First-principles data

At the HSE06 level, ilmenite CdSnO3 in R-3 (+1.2% uniaxial strain along [1-100]) shows an a-axis length of 5.505 Å, a length of lattice vector c of 15.03 Å, a theoretical density of 7.114 g/cm3, an average nearest-neighbour interatomic distance of 2.082 Å, a minimum first-shell distance around Cd of 2.221 Å and a maximum first-shell bond length around cadmium of 2.515 Å. In experiments on unstrained CdSnO3 (ilmenite, R-3), a = 5.454, c = 14.968 Å. In experiments on unstrained CdSnO3 (perovskite type, Pnma), the density is 7.615 g/cm³ (X-ray cell volume). According to r2SCAN, InBPSb in P3m1 has an a-axis length of 3.903 Å, a length of lattice vector c of 6.628 Å, a theoretical density of 5.287 g/cm3, an average nearest-neighbour interatomic distance of 2.208 Å, a minimum first-shell distance around Sb of 2.380 Å and a maximum first-shell bond length around antimony of 2.380 Å. At the r2SCAN level, γ-TiAl shows an a-axis length of 2.812 Å, a length of lattice vector c of 4.062 Å, a theoretical density of 3.870 g/cm3, an average nearest-neighbour interatomic distance of 2.812 Å, a minimum first-shell distance around Ti of 2.812 Å and a maximum first-shell bond length around titanium of 2.842 Å. In experiments on TiAl (tetragonal P4/mmm), a = 2.826, c = 4.074 Å (phase in multiphase Dy-doped Ti-Al alloy, XRD Rietveld refinement). In experiments on TiAl (γ, L1_0, P4/mmm), the density is 3.837 g/cm³. According to rev-vdW-DF2, NiGa$_{2}$S$_{4}$ in C2/m has an a-axis length of 6.271 Å, a cell parameter along the b axis of 3.609 Å, a length of lattice vector c of 12.02 Å, a theoretical density of 3.986 g/cm3, an average nearest-neighbour interatomic distance of 2.286 Å and a conventional-cell β of 90.18 deg. According to r2SCAN+rVV10, GeAs$_{2}$Te$_{4}$ in R-3m (+0.5% biaxial strain in the (0001) plane) has an a-axis length of 4.110 Å, a length of lattice vector c of 40.08 Å, a theoretical density of 6.229 g/cm3, an average nearest-neighbour interatomic distance of 2.881 Å, a minimum first-shell distance around Te of 2.837 Å and a maximum first-shell bond length around tellurium of 3.006 Å. When unstrained GeAs2Te4 (trigonal, R-3m) is measured, a = 4.083, c = 40.38 Å and the density is 6.26 g/cm³ (X-ray density). According to r2SCAN, ScPt$_{5}$In$_{2}$ in I4/mmm has an a-axis length of 4.138 Å, a length of lattice vector c of 15.63 Å, a theoretical density of 15.50 g/cm3 and an average nearest-neighbour interatomic distance of 2.813 Å. According to r2SCAN, NbPt$_{3}$ in Pmmn has an a-axis length of 4.591 Å, a cell parameter along the b axis of 5.572 Å, a length of lattice vector c of 4.898 Å, a theoretical density of 17.98 g/cm3, an average nearest-neighbour interatomic distance of 2.780 Å and a minimum first-shell distance around Pt of 2.774 Å. Experimentally, it has a = 4.564, b = 5.534 Å (cell quoted from ICSD 645212, on the paper's own axes). At the r2SCAN level, C15 NbCr2 in Fd-3m (at 3 GPa) shows an a-axis length of 6.870 Å, a theoretical density of 8.067 g/cm3, an average nearest-neighbour interatomic distance of 2.569 Å, a minimum first-shell distance around Nb of 2.848 Å, a maximum first-shell bond length around niobium of 2.975 Å and a volumetric change of -1.183 %. As measured, NbCr2 (Fd-3m) at ambient pressure has a = 6.99 Å and a density of 7.7 g/cm³. At the HSE06 level, MgInF$_{5}$ in Immm shows an a-axis length of 3.677 Å, a cell parameter along the b axis of 6.586 Å, a length of lattice vector c of 7.992 Å, a theoretical density of 4.018 g/cm3 and an average nearest-neighbour interatomic distance of 1.959 Å. According to r2SCAN, Hf3FeIr2 in P4/mmm (+2.4% biaxial strain in the (001) plane) has an a-axis length of 3.302 Å, a length of lattice vector c of 9.382 Å, a theoretical density of 15.84 g/cm3, an average nearest-neighbour interatomic distance of 2.793 Å, a minimum first-shell distance around Hf of 2.778 Å and a lattice strain perpendicular to the (001) planes of -3.410 %. At the HSE06+D3 level, C2HgN2 in I-42d shows an a-axis length of 9.638 Å, a length of lattice vector c of 8.995 Å, a theoretical density of 4.016 g/cm3, an average nearest-neighbour interatomic distance of 1.332 Å, a minimum first-shell distance around N of 1.155 Å and a maximum first-shell bond length around nitrogen of 1.155 Å. Experimentally, it has a = 9.693, c = 8.896 Å (single crystal) and a density of 4 g/cm³ (tetragonal, 298 K). At the PBEsol level, Mn$_{4}$NiC$_{2}$As in P-6m2 (-0.8% biaxial strain in the (11-20) plane) shows an a-axis length of 2.876 Å, a length of lattice vector c of 11.45 Å, a theoretical density of 7.584 g/cm3, an average nearest-neighbour interatomic distance of 2.075 Å, a minimum first-shell distance around C of 1.927 Å and a maximum first-shell bond length around carbon of 1.977 Å. According to PBEsol, HfCr$_{2}$TiN$_{2}$ in Pm has an a-axis length of 4.647 Å, a cell parameter along the b axis of 2.922 Å, a length of lattice vector c of 4.963 Å, a theoretical density of 8.834 g/cm3, an average nearest-neighbour interatomic distance of 2.000 Å and a conventional-cell β of 91.95 deg. According to PBE+U, AgCoTiO$_{4}$ in Pnma has an a-axis length of 9.624 Å, a cell parameter along the b axis of 6.621 Å and a length of lattice vector c of 5.346 Å. According to r2SCAN, GeSi$_{8}$C in R3m has an a-axis length of 3.726 Å, a length of lattice vector c of 45.90 Å, a theoretical density of 2.792 g/cm3 and an average nearest-neighbour interatomic distance of 2.224 Å. According to r2SCAN, Ni$_{2}$Pd$_{4}$Cu$_{3}$Sn$_{3}$ in P3m1 (at 6 GPa) has an a-axis length of 4.318 Å, a length of lattice vector c of 10.60 Å, a theoretical density of 10.57 g/cm3, an average nearest-neighbour interatomic distance of 2.558 Å, a minimum first-shell distance around Pd of 2.552 Å and a maximum first-shell bond length around palladium of 3.219 Å. At the r2SCAN level, Sn$_{3}$Ge$_{4}$Si$_{3}$ in Imm2 shows an a-axis length of 4.152 Å, a cell parameter along the b axis of 4.153 Å, a length of lattice vector c of 29.44 Å, a theoretical density of 4.782 g/cm3 and an average nearest-neighbour interatomic distance of 2.527 Å. According to r2SCAN, AgCu$_{7}$ in P-6m2 (at 9 GPa) has an a-axis length of 4.038 Å, a length of lattice vector c of 7.186 Å, a theoretical density of 9.043 g/cm3, an average nearest-neighbour interatomic distance of 2.323 Å, a minimum first-shell distance around Ag of 2.331 Å and a maximum first-shell bond length around silver of 2.644 Å. At the HSE06 level, Mg2VO3 in Immm (-1% uniaxial strain along [010]) shows an a-axis length of 2.972 Å, a cell parameter along the b axis of 4.211 Å, a length of lattice vector c of 9.063 Å, a theoretical density of 4.321 g/cm3, an average nearest-neighbour interatomic distance of 2.088 Å and a minimum first-shell distance around O of 2.080 Å. At the PBEsol level, ZrRuFeAl in F-43m shows an a-axis length of 6.119 Å, a theoretical density of 7.974 g/cm3 and an average nearest-neighbour interatomic distance of 2.650 Å. According to r2SCAN+D3(BJ), C$_{20}$H$_{18}$ in C2 (at 4.5 GPa) has an a-axis length of 11.21 Å, a cell parameter along the b axis of 3.744 Å, a length of lattice vector c of 13.70 Å, a theoretical density of 1.583 g/cm3, an average nearest-neighbour interatomic distance of 1.112 Å and a minimum first-shell distance around C of 1.078 Å. As measured, C20H18 (C2) has a = 12.057, b = 4.742, c = 13.08 Å (single crystal, 130 K, single-crystal X-ray diffraction, on the paper's own axes). According to PBEsol, Ni$_{7}$Sn in Fm-3m has an a-axis length of 7.157 Å, a theoretical density of 9.595 g/cm3 and an average nearest-neighbour interatomic distance of 2.530 Å. At the r2SCAN level, Ni$_{2}$AuIn$_{2}$ in P3m1 (at 4 GPa) shows an a-axis length of 4.258 Å, a length of lattice vector c of 5.208 Å, a theoretical density of 11.05 g/cm3, an average nearest-neighbour interatomic distance of 2.554 Å, a minimum first-shell distance around In of 2.498 Å and a maximum first-shell bond length around indium of 2.824 Å. According to r2SCAN, Ge$_{3}$Si$_{2}$C in P3m1 (-3% uniaxial strain along [0001]) has an a-axis length of 3.713 Å, a length of lattice vector c of 17.93 Å, a theoretical density of 4.438 g/cm3, an average nearest-neighbour interatomic distance of 2.171 Å, a minimum first-shell distance around Ge of 1.993 Å and a maximum first-shell bond length around germanium of 2.399 Å. At the r2SCAN+D3(BJ) level, TaPtTe5 in Cmcm (-3% biaxial strain in the (010) plane) shows an a-axis length of 3.631 Å, a cell parameter along the b axis of 13.75 Å, a length of lattice vector c of 15.04 Å, a theoretical density of 8.971 g/cm3, an average nearest-neighbour interatomic distance of 2.687 Å and a minimum first-shell distance around Ta of 2.816 Å. According to r2SCAN, Sn$_{5}$SiGe$_{6}$ in P3m1 (-1% biaxial strain in the (0001) plane) has an a-axis length of 4.224 Å, a length of lattice vector c of 21.02 Å, a theoretical density of 5.404 g/cm3, an average nearest-neighbour interatomic distance of 2.545 Å, a minimum first-shell distance around Si of 2.538 Å and a maximum first-shell bond length around silicon of 2.607 Å. At the PBE+U level, Eu$_{5}$Pb$_{2}$P$_{6}$ in Pbam shows an a-axis length of 12.45 Å, a cell parameter along the b axis of 13.21 Å and a length of lattice vector c of 4.283 Å. At the r2SCAN level, Ca$_{2}$Y$_{3}$LuO$_{8}$ in Cm shows an a-axis length of 10.94 Å, a cell parameter along the b axis of 3.286 Å, a length of lattice vector c of 10.86 Å, a theoretical density of 5.525 g/cm3, an average nearest-neighbour interatomic distance of 2.240 Å and a conventional-cell β of 90.20 deg. At the r2SCAN+D3(BJ) level, In3GaSe4 in P3m1 (-1.6% uniaxial strain along [11-20]) shows an a-axis length of 3.949 Å, a length of lattice vector c of 16.78 Å, a theoretical density of 5.404 g/cm3, an average nearest-neighbour interatomic distance of 2.592 Å, a minimum first-shell distance around Se of 2.509 Å and a maximum first-shell bond length around selenium of 2.628 Å. At the r2SCAN level, Mn$_{2}$Al in I4/mmm shows an a-axis length of 2.774 Å, a length of lattice vector c of 8.801 Å, a theoretical density of 6.709 g/cm3, an average nearest-neighbour interatomic distance of 2.396 Å, a minimum first-shell distance around Al of 2.508 Å and a maximum first-shell bond length around aluminum of 2.839 Å. At the HSE06 level, Cd$_{3}$CaO$_{4}$ in Cmmm (+1% biaxial strain in the (001) plane) shows an a-axis length of 6.745 Å, a cell parameter along the b axis of 9.561 Å, a length of lattice vector c of 3.339 Å, a theoretical density of 6.807 g/cm3, an average nearest-neighbour interatomic distance of 2.372 Å and a minimum first-shell distance around Cd of 2.373 Å. At the HSE06+D3 level, C4H6N2S2Sn in Pmmn (at 1 GPa) shows an a-axis length of 7.560 Å, a cell parameter along the b axis of 9.374 Å, a length of lattice vector c of 5.553 Å, a theoretical density of 2.236 g/cm3, an average nearest-neighbour interatomic distance of 1.245 Å and a minimum first-shell distance around S of 1.593 Å. Experimentally, C4H6N2S2Sn (Pmmn) has a = 7.769, b = 9.654, c = 5.569 Å (174 K, diffraction, on the paper's own axes).